First-principles data

We ran HSE06+D3 on BaMgTe2O7 (Ama2, No. 40) and found that its formation energy is -1.91 eV/atom. When CaSnO3 (Pnma) is calculated with r2SCANh, the computed band gap is 4.18 eV. In experiments on it, the band gap is 4.4 eV (orthorhombic perovskite). When Ta5As4 (I4/m) is calculated with DFT (r2SCAN), the net magnetic moment is 0.00 μB/atom. We ran DFT (r2SCAN) on BaInF5 (P21/c) and found that its density is 5.07 g/cm³, its energy above competing phases is 21 meV/atom and its cohesive energy is 4.69 eV/atom. When the (11-20) facet of intermetallic Pt2Ga3 (P-3m1, No. 164) is calculated with the study of adsorption in the RPA (on RPBE's orbitals and structures), the energy of CO on one atom less that at its best other site, in the RPA is -0.50 eV. When SrRhAl4Si2 (strontium rhodium aluminum silicide) (P4/mmm, No. 123) is calculated with DFT (r2SCAN), the formation energy is -0.58 eV/atom. When the (010) surface of La2MgTiO6 (P21/c) is calculated with DFT (r2SCAN), the surface energy is 1.26 J/m2. When KSmGeSe4 (P21, No. 4) is calculated with hybrid DFT (HSE06) (remark: 4f levels left out), the computed band gap is 2.54 eV. When it is measured, the band gap is 2.2 eV. When intermetallic Co3Pt7 (C2/m, No. 12) is calculated with r2SCAN+rVV10, the net magnetic moment is 0.87 μB/atom. When O_i in Ni3Si2 (nickel silicide) (Cmcm, No. 63) is calculated with DFT (r2SCAN) (remark: with the framework broken), the binding energy of one added O atom is 0.75 eV. We ran the study of a defect in HSE06 (with r2SCAN's lattice and size correction) on P_i in β-Al2TiO5 (Cmcm, No. 63) and found that its defect's donor level by HSE06, below the conduction-band bottom is 0.91 eV and its defect's deepest level by HSE06, from the nearer band edge is 2.22 eV. We ran DFT (r2SCAN) on Ca12OsV7O32 (calcium osmium vanadium oxide) (P1, No. 1) (remark: the magnetic order is undecided) and found that its largest atomic moment is 0.39 μB, its magnetisation is 0.02 T and its lead of parallel spins over the best other order is 0.0 meV per magnetic atom. When the (10-10) facet of intermetallic Ca2Al7 (R-3m, No. 166) is calculated with DFT (r2SCAN), the surface energy is 0.92 J/m2. When AgZn2InPo4 (I-42m) is calculated with r2SCAN+rVV10, the share of the equilibrium shape on {001} is 6.8 %. When double perovskite Sr2DyTaO6 is calculated with DFT (r2SCAN), the density is 7.24 g/cm³ and the energy above competing phases is -44 meV/atom. We ran DFT (r2SCAN) on MgSi64 (magnesium silicide) (P-43m, No. 215) (spin-restricted) and found that its volume is 20.0 Å³/atom.